Simulation summary

With B3PW91, we obtain for copper zinc tin sulphide in Fmm2 a calculated band-gap energy of 1.5 eV. With HSE06, we obtain for Fe7Co2Al3 in Immm (Immm order with 33% unlike pairs) a calculated band-gap energy of 0.0 eV. With PBEsol+D3(BJ), we obtain for lanthanum(III) fluoride in P6$_3$/mmc a calculated band-gap energy of 6.1 eV. In the lab, LaF3 (P-3c1) shows a band gap of 11.2 eV (at an unstated temperature). With HSE06, we obtain for Pt2Ga in P63/mmc (on the lattice of Pt2Al) a calculated band-gap energy of 0.0 eV. Calculations on Ni3Pd3InSn in Pm (-1% biaxial strain in the (010) plane) with PBEsol yield a calculated band-gap energy of 0.0 eV. Calculations on ordered Y$_2$Hf$_{1.5}$Ti$_{1.5}$O$_9$ in Cm with AM05 yield a calculated band-gap energy of 2.5 eV. Calculations on Al7P2NSb4 in R3m with HSE06 yield a calculated band-gap energy of 0.0 eV. Calculations on Li2Ga3AlIn2 in Immm (on the lattice of Zn2Ga3AlIn2) with HSE06 yield a calculated band-gap energy of 0.0 eV. Calculations on Sc$_3$Ag$_3$VS$_8$ in R-3m with HISS yield a calculated band-gap energy of 0.0 eV. With PBEsol+SOC, we obtain for TiBrI$_2$ in Ama2 a calculated band-gap energy of 0.0 eV. Calculations on BaGa2Se4 in Cccm (+0.75% biaxial strain in the (010) plane) with DD-r2SCANH yield a calculated band-gap energy of 3.2 eV. With evGW@r2SCAN, we obtain for copper niobium sulfide in P-43m (using the Cu$_3$VS$_4$ cell parameters) (remark: doubtful: the step to a band edge, which was taken from another method's bands, may not hold here) a calculated band-gap energy of 2.8 eV. Calculations on Zr$_2$OsCo in R-3m (ε$_{biax}$ = +3% in the (110) plane, all other strains zero) with PBEsol+DMFT (remark: not the ground state) yield a calculated band-gap energy of 0.0 eV. With BEEF-vdW, we obtain for Ni$_3$Te$_2$ in Cmcm a calculated band-gap energy of 0.0 eV. Calculations on MnFe$_3$Pd$_3$Ni in Pmm2 ((001)-plane biaxial strain: +2.4%) with mBEEF yield a calculated band-gap energy of 0.0 eV. With HISS, we obtain for Y$_2$NiO$_4$ in I4/mmm a calculated band-gap energy of 3.4 eV.